DFT results

* monoclinic samarium orthophosphate: r²SCAN+rVV10 formation energy per atom -3.33 eV per atom [observed: formation enthalpy = -1966 kJ/mol (monazite, powder, 298.15 K, high temperature drop solution calorimetry)]